tetragonal Ba2SeH2 (space group I4/mmm) | PET-OMat-S+D3(BJ) (machine-learned potential) | elastic constant C44 13.33 GPa | Poisson's ratio (Hill average) 0.309 | longitudinal speed of sound in a polycrystal 3.407 km/s | transverse speed of sound in a polycrystal 1.792 km/s | elastic Debye temperature 207.2 K
trigonal In4SnS7 (space group P-3m1) | rVV10 | elastic constant C44 12.80 GPa | Poisson's ratio (Hill average) 0.315
tetragonal HfZnCu2S4 (space group I-42m) | SevenNet-0 (machine-learned potential) | elastic constant C44 23.76 GPa | Poisson's ratio (Hill average) 0.379 | longitudinal speed of sound in a polycrystal 4.257 km/s | transverse speed of sound in a polycrystal 1.881 km/s | elastic Debye temperature 232.0 K
trigonal InZnCsBr6 (space group P312) | PET-OMAD-S (machine-learned potential) | elastic constant C44 5.46 GPa | highest zone-centre vibration of the computed cell 193.0 cm⁻¹ | Poisson's ratio (Hill average) 0.328 | longitudinal speed of sound in a polycrystal 2.384 km/s | transverse speed of sound in a polycrystal 1.207 km/s | elastic Debye temperature 121.7 K
tetragonal AlGaCu2Ca (space group I-4m2) | PET-OMAD-S (machine-learned potential) | elastic constant C44 37.94 GPa | Poisson's ratio (Hill average) 0.315 | longitudinal speed of sound in a polycrystal 4.755 km/s | transverse speed of sound in a polycrystal 2.471 km/s | elastic Debye temperature 318.8 K
tetragonal CrWTa4 (space group P4/mmm) | PET-OMat-S (machine-learned potential) | elastic constant C44 34.73 GPa | Poisson's ratio (Hill average) 0.391 | longitudinal speed of sound in a polycrystal 4.159 km/s | transverse speed of sound in a polycrystal 1.761 km/s | elastic Debye temperature 231.5 K
tetragonal AlGa2BSb4 (space group P-42m) | DFT (LDA) | elastic constant C44 47.50 GPa | Poisson's ratio (Hill average) 0.258 | Vickers hardness (empirical estimate) 5.774 GPa | longitudinal speed of sound in a polycrystal 4.606 km/s | transverse speed of sound in a polycrystal 2.632 km/s | elastic Debye temperature 297.9 K
Rb2MnI5Br (space group I4mm) | SevenNet-l3i5 (machine-learned potential) | elastic constant C44 3.78 GPa | Poisson's ratio (Hill average) 0.372 | longitudinal speed of sound in a polycrystal 1.752 km/s | transverse speed of sound in a polycrystal 0.792 km/s | elastic Debye temperature 77.98 K
K2MgGeS4 (space group I-42m) | MACE-MPA-0 (machine-learned potential) | elastic constant C44 9.66 GPa | Poisson's ratio (Hill average) 0.275 | longitudinal speed of sound in a polycrystal 4.264 km/s | transverse speed of sound in a polycrystal 2.377 km/s | elastic Debye temperature 269.8 K
rhombohedral Zn3Hg2SSe4 (space group R3m) | PET-OMAD-S (machine-learned potential) | elastic constant C44 16.95 GPa | Poisson's ratio (Hill average) 0.344 | longitudinal speed of sound in a polycrystal 3.611 km/s | transverse speed of sound in a polycrystal 1.760 km/s | elastic Debye temperature 203.7 K
ZrTaNb (space group P3m1) | PET-OMat-S (machine-learned potential) | elastic constant C44 34.60 GPa | Poisson's ratio (Hill average) 0.398 | longitudinal speed of sound in a polycrystal 4.120 km/s | transverse speed of sound in a polycrystal 1.697 km/s | elastic Debye temperature 211.8 K
VRu2Si (space group P4/mmm) | PET-OMAD-S (machine-learned potential) | elastic constant C44 143.2 GPa | Poisson's ratio (Hill average) 0.293 | longitudinal speed of sound in a polycrystal 6.874 km/s | transverse speed of sound in a polycrystal 3.716 km/s | elastic Debye temperature 530.2 K
hexagonal Zn2K2AsSb (space group P-6m2) | GAM | elastic constant C44 9.27 GPa | Poisson's ratio (Hill average) 0.225 | longitudinal speed of sound in a polycrystal 3.462 km/s | transverse speed of sound in a polycrystal 2.061 km/s | elastic Debye temperature 214.3 K
hexagonal Zn6ScMg2 (space group P6/mmm) | SevenNet-l3i5 (machine-learned potential) | elastic constant C44 12.19 GPa | Poisson's ratio (Hill average) 0.364 | longitudinal speed of sound in a polycrystal 4.090 km/s | transverse speed of sound in a polycrystal 1.889 km/s | elastic Debye temperature 244.7 K
tetragonal In5N2As3 (space group I-4m2) | DFT-PBEsol | elastic constant C44 35.77 GPa | Poisson's ratio (Hill average) 0.330 | Vickers hardness (empirical estimate) 4.496 GPa | longitudinal speed of sound in a polycrystal 4.353 km/s | transverse speed of sound in a polycrystal 2.195 km/s | elastic Debye temperature 260.6 K
CaMgSe2 (space group R3m) | PET-MAD-S 1.6 (machine-learned potential) | elastic constant C44 27.46 GPa | Poisson's ratio (Hill average) 0.239 | longitudinal speed of sound in a polycrystal 5.041 km/s | transverse speed of sound in a polycrystal 2.951 km/s | elastic Debye temperature 340.6 K
tetragonal Al3Ru2Mg (space group P4/mmm) | MACE-MPA-0 (machine-learned potential) | elastic constant C44 73.78 GPa | Poisson's ratio (Hill average) 0.260 | longitudinal speed of sound in a polycrystal 6.363 km/s | transverse speed of sound in a polycrystal 3.623 km/s | elastic Debye temperature 485.5 K
tetragonal In5AgS8 (space group P-42m) | PET-MAD-S 1.6 (machine-learned potential) | elastic constant C44 17.15 GPa | Poisson's ratio (Hill average) 0.306 | longitudinal speed of sound in a polycrystal 3.429 km/s | transverse speed of sound in a polycrystal 1.812 km/s | elastic Debye temperature 204.1 K
SrPd2P2 (space group P4/mmm) | PET-OMat-S (machine-learned potential) | elastic constant C44 30.46 GPa | Poisson's ratio (Hill average) 0.305 | longitudinal speed of sound in a polycrystal 4.683 km/s | transverse speed of sound in a polycrystal 2.479 km/s | elastic Debye temperature 314.0 K; vs measured: SrPd2P2 (I4/mmm): Debye temperature 302 K (single crystal, calorimetric, relaxation calorimetry)
AgIn2AsTe2 (space group I-4m2) | PET-MAD-S 1.6 (machine-learned potential) | elastic constant C44 21.56 GPa | Poisson's ratio (Hill average) 0.344 | longitudinal speed of sound in a polycrystal 3.396 km/s | transverse speed of sound in a polycrystal 1.654 km/s | elastic Debye temperature 174.3 K
trigonal Zn5HgS5Se (space group P3m1) | PET-MAD-S 1.6 (machine-learned potential) | elastic constant C44 23.78 GPa | Poisson's ratio (Hill average) 0.319 | longitudinal speed of sound in a polycrystal 4.585 km/s | transverse speed of sound in a polycrystal 2.365 km/s | elastic Debye temperature 285.4 K
tetragonal InNi2Nb (space group P4/mmm) | SevenNet-0 (machine-learned potential) | elastic constant C44 36.01 GPa | Poisson's ratio (Hill average) 0.422
AgY2AsTe2 (space group I-4m2) | PET-MAD-S 1.6 (machine-learned potential) | elastic constant C44 7.51 GPa | Poisson's ratio (Hill average) 0.426 | longitudinal speed of sound in a polycrystal 3.272 km/s | transverse speed of sound in a polycrystal 1.172 km/s | elastic Debye temperature 120.4 K
tetragonal Pd5FeV2 (space group I4/mmm) | DFT-r2SCAN (remark: doubtful) | elastic constant C44 92.81 GPa | Poisson's ratio (Hill average) 0.313 | longitudinal speed of sound in a polycrystal 5.192 km/s | transverse speed of sound in a polycrystal 2.706 km/s | elastic Debye temperature 370.2 K
LaIr3Ni2 (space group P6/mmm) | PET-OMat-S (machine-learned potential) | elastic constant C44 82.55 GPa | Poisson's ratio (Hill average) 0.321 | longitudinal speed of sound in a polycrystal 4.645 km/s | transverse speed of sound in a polycrystal 2.386 km/s | elastic Debye temperature 312.3 K
CsK3H4S4 (space group R3m) | SevenNet-0 (machine-learned potential) | elastic constant C44 6.11 GPa | highest zone-centre vibration of the computed cell 2632 cm⁻¹ | energy of mixing from KHS and CsHS in the R3m structure 18.77 meV/atom | Poisson's ratio (Hill average) 0.333 | longitudinal speed of sound in a polycrystal 2.664 km/s | transverse speed of sound in a polycrystal 1.334 km/s
rhombohedral B5P3AsSb (space group R3m) | DFT-PBEsol | elastic constant C44 114.2 GPa | Poisson's ratio (Hill average) 0.173 | Vickers hardness (empirical estimate) 18.21 GPa | longitudinal speed of sound in a polycrystal 8.387 km/s | transverse speed of sound in a polycrystal 5.271 km/s | elastic Debye temperature 732.0 K
tetragonal Pd2IrNb3 (space group P4/mmm) | PET-OMat-S (machine-learned potential) | elastic constant C44 110.9 GPa | Poisson's ratio (Hill average) 0.309 | longitudinal speed of sound in a polycrystal 5.191 km/s | transverse speed of sound in a polycrystal 2.730 km/s | elastic Debye temperature 357.7 K
trigonal ZnBaSbH (space group P3m1) | MACE-MPA-0+D3(BJ) (machine-learned potential) | elastic constant C44 39.94 GPa | Poisson's ratio (Hill average) 0.219 | longitudinal speed of sound in a polycrystal 3.845 km/s | transverse speed of sound in a polycrystal 2.307 km/s | elastic Debye temperature 268.6 K
rhombohedral CdHgSTe (space group R3m) | DFT-r2SCAN | elastic constant C44 11.36 GPa | Poisson's ratio (Hill average) 0.365 | longitudinal speed of sound in a polycrystal 3.158 km/s | transverse speed of sound in a polycrystal 1.454 km/s | elastic Debye temperature 156.0 K
hexagonal AlAuNb (space group P63/mmc) | SevenNet-l3i5 (machine-learned potential) | elastic constant C44 48.38 GPa | Poisson's ratio (Hill average) 0.387 | longitudinal speed of sound in a polycrystal 4.665 km/s | transverse speed of sound in a polycrystal 2.000 km/s | elastic Debye temperature 262.4 K
trigonal Sn2GeS3Se3 (space group P3m1) | PET-OMat-S+D3(BJ) (machine-learned potential) | elastic constant C44 8.96 GPa | Poisson's ratio (Hill average) 0.291